compound & symmetry & system & functional & remark & result & expt. \\
\hline
orthorhombic PtSeO4 & #63 & - & HSE06 & - & lattice constant a 6.511 Å; lattice constant b 6.905 Å; lattice constant c 6.362 Å; density 7.850 g/cm³; mean distance to the nearest neighbour 1.844 Å; mean distance from Se to its 2 nearest neighbours 1.682 Å & - \\
In5P3As2 & C2/m & Se substituting for P (site 2 of 2), 1 in 9 & PBEsol & - & lattice constant a 6.750 Å; lattice constant b 3.906 Å; lattice constant c 16.41 Å; mean distance from the doped site to its 6 nearest neighbours 2.843 Å; change in volume per atom 0.869 % & - \\
triclinic GaMg2Ba2 & #2 & Si on the Ga site, 1 of 6 replaced & r2SCAN & - & lattice constant a 7.081 Å; lattice constant b 7.082 Å; lattice constant c 7.991 Å; mean distance from the doped site to its 4 nearest neighbours 2.876 Å; change in volume per atom -0.906 % & - \\
orthorhombic TiGeTe4 & #36 & Se on the Te site (site 4 of 4), 1 of 24 replaced & r2SCAN+D3(BJ) & - & lattice constant a 3.893 Å; lattice constant b 15.98 Å; lattice constant c 10.83 Å; mean distance from the doped site to its 3 nearest neighbours 2.609 Å; change in volume per atom -0.508 % & - \\
TiNb2Ru6Al3 & Immm & - & r2SCAN & - & lattice constant a 4.328 Å; lattice constant b 6.119 Å; lattice constant c 12.98 Å; density 8.898 g/cm³; mean distance to the nearest neighbour 2.640 Å; shortest distance between two atoms 2.634 Å & - \\
SiSb4Te7 & P-3m1 & P substituting for Te (site 4 of 4), 1 in 28 & r2SCAN+rVV10 & - & lattice constant a 4.220 Å; lattice constant c 23.93 Å; mean distance from the doped site to its 6 nearest neighbours 2.796 Å; change in volume per atom -1.944 % & - \\
1T-TiS2 & P-3m1 & - & r2SCAN+rVV10 & - & lattice constant a 3.410 Å; lattice constant c 5.740 Å & a = 3.4, c = 5.7 Å (1T) \\
chalcopyrite AlAgTe2 & - & Pb on the Ag site, 1 of 8 replaced & r2SCAN & - & lattice constant a 6.496 Å; lattice constant c 12.02 Å; mean distance from the doped site to its 4 nearest neighbours 3.098 Å; change in volume per atom 3.144 % & - \\
cubic AlNiGe & #216 & - & r2SCAN & - & lattice constant a 5.591 Å & - \\
monoclinic NiAgO2 & #12 & - & r2SCAN & - & lattice constant a 10.43 Å; lattice constant b 2.785 Å; lattice constant c 6.296 Å; density 7.250 g/cm³; mean distance to the nearest neighbour 1.918 Å; β of the conventional cell 95.70 ° & - \\
La2ZnRhO6 & P21/c & - & r2SCAN & - & lattice constant a 5.585 Å; lattice constant b 5.671 Å; lattice constant c 9.613 Å; density 7.227 g/cm³; mean distance to the nearest neighbour 2.091 Å; β of the conventional cell 125.1 ° & a = 5.584 Å (powder, X-ray diffraction, on the paper's own axes) \\
tetragonal CuO & #131 & at a (001) biaxial strain of +1.5% & PBEsol & - & lattice constant a 2.942 Å; lattice constant c 5.043 Å & - \\
rhombohedral Ni3Fe3Mn & #160 & - & PBEsol & doubtful & lattice constant a 2.441 Å; lattice constant c 42.28 Å & - \\
cubic Al2Nb3C & #213 & Zn on the Al site, 6.25% Zn substitution & r2SCAN & - & lattice constant a 7.092 Å; mean distance from the doped site to its 12 nearest neighbours 2.872 Å; change in volume per atom -0.115 % & - \\
tetragonal GaIn9Mg2 & #123 & Zn on the Mg site, 1 of 4 replaced & r2SCAN & - & lattice constant a 4.572 Å; lattice constant c 13.84 Å; mean distance from the doped site to its 12 nearest neighbours 3.210 Å; change in volume per atom -0.662 % & - \\
tetragonal CaSiN2 & #122 & - & r2SCAN & - & lattice constant a 5.230 Å; lattice constant c 7.008 Å & - \\
NiAs-type MgTe & #194 & Cl on the Te site, 1 of 36 replaced & r2SCAN & - & lattice constant a 4.201 Å; lattice constant c 6.878 Å; mean distance from the doped site to its 6 nearest neighbours 3.050 Å; change in volume per atom -0.162 % & - \\
trigonal Ru2SrO6 & #162 & - & r2SCAN & - & lattice constant a 5.267 Å; lattice constant c 5.110 Å & a = 5.206, c = 5.235 Å (295 K, powder diffraction) \\
tetragonal ZnRh2Ta & #139 & Pt on the Rh site, 1 of 16 replaced & r2SCAN & - & lattice constant a 4.070 Å; lattice constant c 7.027 Å; mean distance from the doped site to its 12 nearest neighbours 2.765 Å; change in volume per atom 0.311 % & - \\
GeSi4 & I41/amd & - & HSE06 & - & lattice constant a 3.873 Å; lattice constant c 27.38 Å; density 2.992 g/cm³; mean distance to the nearest neighbour 2.364 Å; shortest distance between two atoms other than H 2.357 Å & - \\
monoclinic Pt8Zr & #12 & - & PBEsol & - & lattice constant a 9.263 Å; lattice constant b 8.394 Å; lattice constant c 3.948 Å; density 19.74 g/cm³; mean distance to the nearest neighbour 2.779 Å; mean distance from Zr to its 12 nearest neighbours 2.784 Å & - \\
chalcopyrite SnZnP2 & - & - & r2SCAN & - & lattice constant a 5.647 Å; lattice constant c 11.32 Å & a = 5.651 Å \\
orthorhombic Zn3Hg2Se5 & #44 & - & HSE06 & - & lattice constant a 4.148 Å; lattice constant b 20.78 Å; lattice constant c 5.911 Å; density 6.468 g/cm³; mean distance to the nearest neighbour 2.510 Å; shortest distance between two atoms 2.469 Å & - \\
Rb4CdP2 & R-3m & Si substituting for P, 1 in 8 & r2SCAN & - & lattice constant a 5.984 Å; lattice constant c 27.99 Å; mean distance from the doped site to its nearest neighbour 2.481 Å; change in volume per atom 1.616 % & - \\
monoclinic Cs2SiS3 & #12 & - & HSE06 & - & lattice constant a 13.94 Å; lattice constant b 7.228 Å; lattice constant c 10.15 Å & - \\
Cr3Si-type PtMo3 & - & Si on the Pt site, 1 of 8 replaced & r2SCAN & - & lattice constant a 4.973 Å; mean distance from the doped site to its 12 nearest neighbours 2.733 Å; change in volume per atom -0.689 % & - \\
monoclinic CuCo6 & #12 & - & PBEsol & - & lattice constant a 8.167 Å; lattice constant b 2.462 Å; lattice constant c 7.373 Å; density 9.392 g/cm³; mean distance to the nearest neighbour 2.431 Å; β of the conventional cell 95.70 ° & - \\
cubic AlCu4Sc & #216 & - & r2SCAN & - & lattice constant a 6.892 Å & - \\
tetragonal IrFeYSi2 & #119 & - & r2SCAN & - & lattice constant a 4.019 Å; lattice constant c 9.690 Å & - \\
hexagonal AlTi4AsN2 & #187 & - & r2SCAN & - & lattice constant a 3.086 Å; lattice constant c 12.64 Å & - \\
monoclinic Pt3CoTi4Si4 & #6 & Pd on the Pt site (site 2 of 3), 1 of 6 replaced & r2SCAN & - & lattice constant a 6.290 Å; lattice constant b 3.746 Å; lattice constant c 7.258 Å; mean distance from the doped site to its 4 nearest neighbours 2.376 Å; change in volume per atom -0.072 % & - \\
orthorhombic CuURbS3 & #63 & Zn on the Cu site, 1 of 6 replaced & PBEsol & - & lattice constant a 3.905 Å; lattice constant b 14.51 Å; lattice constant c 10.16 Å; mean distance from the doped site to its 4 nearest neighbours 2.341 Å; change in volume per atom 0.923 % & - \\